Calculations on hexagonal HfZr (P-6m2) with r²SCAN+rVV10 yield a volume per atom of 22.7 A^3/atom.

Calculations on orthorhombic HfZrAs (Pnnm) with DFT (r2SCAN) yield a volume per atom of 20.0 A^3/atom.

Calculations on monoclinic Cu₈Ga₇RhO₁₆ (C2/m) with r²SCANh yield a volume per atom of 10.9 A^3/atom.

Calculations on rhombohedral Cs₂NaGaF₆ (R-3m) with r²SCAN+rVV10 yield a volume per atom of 16.5 A^3/atom.

Calculations on monoclinic Zn₁₆AsO₁₅ (Cm) with B3LYP yield a volume per atom of 12.8 A^3/atom.

Calculations on Fe5Pt3 (Cmmm) with DFT (r2SCAN) yield a volume per atom of 13.6 A^3/atom.

With r²SCAN+U, we obtain for trigonal BaCa₂V₂O₈ (P-3) a volume per atom of 19.2 A^3/atom.

Calculations on Zn5Te4Se (I-4) with r²SCAN+rVV10 yield a volume per atom of 26.9 A^3/atom.

Calculations on CdSbP (C2) with r²SCAN+rVV10 yield a volume per atom of 26.3 A^3/atom.

Calculations on cubic Y₃ScO (Pm-3m) with r²SCAN+rVV10 yield a volume per atom of 23.2 A^3/atom.

With DFT (r2SCAN), we obtain for monoclinic Co₃PbSn₅ (C2/m) a volume per atom of 22.0 A^3/atom.

Experimentally, InVO4 (Cmcm) has a volume of 13.53 Å³/atom (diffraction). Calculations on InVO4 (Cmcm) with hybrid DFT (HSE06) yield a volume per atom of 13.6 A^3/atom.

Calculations on rhombohedral Sr₃Fe₂(SeO₃)₆ (R-3c) with r²SCAN+U yield a volume per atom of 15.3 A^3/atom.

With DFT (r2SCAN), we obtain for hexagonal CaRh₃Si₂ (P6/mmm) a volume per atom of 16.1 A^3/atom.

Calculations on cubic SrBi₃ (Pm-3m) with DFT (PBEsol) yield a volume per atom of 31.0 A^3/atom.

With DFT (r2SCAN), we obtain for trigonal TaVC (P3m1) a volume per atom of 12.4 A^3/atom.

With optB86b-vdW, we obtain for rhombohedral Hf₂PSe₂ (R-3m) a volume per atom of 21.7 A^3/atom.

Calculations on orthorhombic Ba₃WN₄ (Pbca) with r²SCAN+rVV10 yield a volume per atom of 21.2 A^3/atom.

In the lab, BaAg2 (Imma) shows a volume of 28.16 Å³/atom (diffraction). With DFT (r2SCAN), we obtain for hexagonal BaAg₂ (P6/mmm) a volume per atom of 29.7 A^3/atom.

With DFT (r2SCAN), we obtain for Sc4ZnGa3 (Amm2) a volume per atom of 19.4 A^3/atom.

With hybrid DFT (HSE06), we obtain for orthorhombic CaGeN₂ (Pbca) a volume per atom of 13.3 A^3/atom.

With B3LYP, we obtain for monoclinic MnIn₈Si₇O₂₈ (Cm) a volume per atom of 12.4 A^3/atom.

With DFT (r2SCAN), we obtain for orthorhombic Zn₂TaN₃ (Cmc2₁) a volume per atom of 12.6 A^3/atom.

Experimentally, BaClF (P4/nmm) has a volume of 23.56 Å³/atom (diffraction). Calculations on matlockite-type BaClF (P4/nmm) with DFT (r2SCAN) yield a volume per atom of 23.4 A^3/atom.